Calculated properties

compound  symmetry  system  method  remark  result  lab value
ordered InP₀.₅Sb₀.₅  R3m, no. 160  -  PBE  -  formation enthalpy -0.1 eV/atom  -
ordered W₀.₅Mo₀.₅N  Cc, no. 9  (001) plane strained biaxially by -3%, remaining dimensions unchanged  PBE  -  calculated VBM–CBM gap 0.0 eV  -
ordered In₀.₅Ga₀.₅N  P4̄m2, no. 115  -  WC  -  cell volume per atom 14 Å3/atom  -
BaHfInSi₂  Cmmm, no. 65  constrained to the BaHfInGe₂ lattice  PBE  -  mean distance to the closest neighbouring atom 2.817 Å; mean first-shell distance at the Si site 2.732 Å  -
Ca2HfZrO6  Fm-3m  -  MACE-MPA-0 (machine-learned potential)  -  cell volume per atom 14 Å3/atom  -
CsSbF₆  R3̄, no. 148  -  PBE  -  calculated VBM–CBM gap 4.9 eV  -
perovskite SrSnO₃  Pnma, no. 62  -  PBE  -  cell volume per atom 14 Å3/atom  volume 13.07 Å³/atom (diffraction)
Sc₂InGaS₆  R3, no. 146  -  r²SCAN  -  cell volume per atom 21 Å3/atom  -
Ag₂Cl  P3̄m1, no. 164  -  PBE  -  DOS(E_F) 0.177 states/eV per atom; average Fermi velocity 8.429 10⁵ m/s; Hill shear modulus 12.32 GPa; E_Hill 34.29 GPa; elastic constant C11 59.96 GPa; elastic constant C12 36.31 GPa  -
ordered CdS₀.₅Te₀.₅  Cm, no. 8  (010) biaxial strain, ε = +2%  r²SCAN  -  energy difference ΔE with respect to the unstrained lattice 5.238 meV/atom; average in-plane stress (tensile positive) 1.529 GPa  -
LaSc₂N₃  P3̄m1, no. 164  -  MS2  doubtful: it includes the strain energy of another functional's geometry  formation enthalpy -1.7 eV/atom  -
Ni₄Pt₂Si₃  Amm2, no. 38  uniaxial strain ε = +0.5% along [010]  PBE  -  electronic density of states near the Fermi level (within about 0.2 eV) 0.246 states/eV per atom; energy difference ΔE with respect to the unstrained lattice 0.135 meV/atom; uniaxial normal stress (compression negative) 0.672 GPa  -
NaSr₂LaTi₄O₁₂  P4̄2m, no. 111  -  HSE03  -  calculated VBM–CBM gap 3.0 eV  -
FePd₆In  P4/mmm, no. 123  -  LDA  -  calculated VBM–CBM gap 0.0 eV  -
MoSSe  -  two-dimensional structure, in-plane uniaxial ε = +2%, ⊥ shortest lattice translation, other dimensions kept constant  PBEsol  doubtful  electron affinity 4.5 eV  -
ordered W₀.₅Mo₀.₅Te₂  -  two-dimensional structure  HSE06  -  calculated minimum vertical band gap 1.631 eV  -